First-principles data

With PBE0@PBE, we obtain for InGa2N3 in Cm a computed electronic band gap of 2.26 eV.

Calculations on the (10-10) surface plane of wurtzite ZnO in P6_3mc (8.5 Å film) with PBE0@PBE yield a computed electronic band gap of 3.37 eV. Measurements on bulk ZnO (P63mc) find a band gap of 3.35 eV (300 K).

With DFT-r2SCAN, we obtain for LaZn3PbSi in P6_3/mmc a computed electronic band gap of 0.00 eV.

Calculations on a freestanding sheet of P-AuBr (2 layers) with HSE06@PBE yield a computed electronic band gap of 2.59 eV.

With DFT-PBE, we obtain for ScInO3 in R3c a computed electronic band gap of 2.69 eV.

With DFT (LDA), we obtain for the (100) surface of GeSiO4 in Pmn21 (8.3 Å film) a computed electronic band gap of 1.29 eV.

With DFT-HSE06, we obtain for Pb2SnSe3 in P-3m1 a computed electronic band gap of 0.46 eV. Experiment gives Pb2SnSe3 (alloy, Fm-3m) a band gap of 0.1 eV (film, doped, 2 K, infrared Landau-level magneto-spectroscopy).

Calculations on RbHg2 in Imma with DFT-PBE yield a computed electronic band gap of 0.00 eV.